* AlPtLu [Pnma, No. 62], neutral V_Lu, 24-atom cell, chemical potentials of the pure elements: r²SCAN E_f 3.31 eV
* W5NbTa2Ge2Si14 [P4mm, No. 99], distant pair: r²SCAN minimum Nb–Nb separation 6.492 Å
* BaZn3Ga [I4mm], neutral Ba vacancy, 25-atom cell: LDA mean density of states in a window of roughly ±0.4 eV centred on E_F 0.513 states/eV per atom
* MoAl2Sr3O9 [P-3m1, No. 164], neutral V_O (next to 1 Al and 1 Mo), calculated in a cell of 45 atoms: r²SCAN average outward breathing displacement of the defect's nearest neighbours 0.164 Å, largest displacement magnitude among host-lattice atoms 0.274 Å
* Tl3FrI4 [Cmmm, No. 65]: HSE calculated largest energy gap near the Fermi level 3.298 eV, calculated electronic gap between occupied and empty levels 3.298 eV
* Nb5Si3 [Fmmm, No. 69], As_Si (9-fold site), on 1 of 12 sublattice sites: OFR2 mean density of states in a window of roughly ±0.4 eV centred on E_F 0.456 states/eV per atom
* Rh2BaGeP, (100) surface slab, approx. thickness 8 Å, Ir instead of the outermost Rh: HISS calculated electronic band gap 0.00 eV
* ordered Sn0.5Ge0.5Sb2Te4 [Pm, No. 6], atomically thin sheet, thickness 1 layer: HSEsol (remark: doubtful) IP 5.54 eV
* BiSn2Au3(100) [P2_1/m, No. 11], 14.4 Å thick film: TM (remark: doubtful: it includes the strain energy of another functional's geometry) γ_surf 0.63 J/m2
* wurtzite-derived BeSiN2(010), 5.7 Å thick film: HSE12s E_vac − E_CBM 2.03 eV
* Al2Ru [I4/mmm, No. 139], Nb_Al, on 1 of 18 sublattice sites: LDA (remark: doubtful) total spin moment m_s of the cell 0.248 μB, maximum atom-resolved spin moment 0.058 μB
* Pd5CrP [P4/mmm, No. 123]: PBEsol+DMFT largest persistent d-electron local moment in the paramagnet 4.304 μB, largest unscreened (instantaneous) d-shell local moment 4.399 μB
* La2ScPd4Si3 [C222], As substituting for Si (5-fold site), 1 in 9: GGA-PBEsol ΔE_sub -0.18 eV
* SnAg3, (0001) surface slab, approx. thickness 7 Å, In instead of the outermost Sn: LDA (remark: doubtful) mean density of states in a window of roughly ±0.2 eV centred on E_F 0.501 states/eV per atom
* Si2Se [Cmcm, No. 63], atomically thin sheet, 2-layer-thick film: rVV10 IP 4.73 eV
* RhLiSe2(10-10) [P-3m1, No. 164], 6.5 Å thick film: MS2 E_vac − E_CBM 5.20 eV
* Zn2Au2YSr [P-3m1, No. 164]: r²SCAN ΔH_f -0.69 eV/atom
* AlCuAuMn(110) [F-43m, No. 216], 6.5 Å thick film: LDA (remark: doubtful: it includes the strain energy of another functional's geometry) γ_surf 1.84 J/m2
* LuVO3 [Pnma], (001) surface, 7.7 Å film: r²SCAN mean nearest-neighbour (NN) spacing 2.001 Å, vertical distance between the film's topmost and bottommost nuclei 6.751 Å, minimum distance between any two atoms 1.877 Å
* NbLaO4 [I4_1/a, No. 88], Re_Nb, on 1 of 8 sublattice sites: LDA calculated largest energy gap near the Fermi level 2.670 eV, calculated electronic gap between occupied and empty levels 0.274 eV; vs measured: undoped NbLaO4 (monoclinic fergusonite, C2/c): band gap = 4.35 eV (powder, UV-vis diffuse reflectance)
* Ru3P2 [P-3m1]: r²SCAN mean density of states in a window of roughly ±0.4 eV centred on E_F 0.522 states/eV per atom
* Hf3Co2Ge4 [C2/m, No. 12]: GGA-PBEsol ΔH_f -0.61 eV/atom
* TiNb2Mo6 [P-31m]: r²SCAN mass per unit volume 9.250 g cm⁻³, mean nearest-neighbour (NN) spacing 2.727 Å, lattice constant a 7.744 Å, lattice parameter c 2.798 Å, mean Nb–neighbor distance (8 nearest neighbors) 2.770 Å
* ReK2RbO4 [I-4, No. 82]: GGA-PBEsol calculated electronic band gap 2.00 eV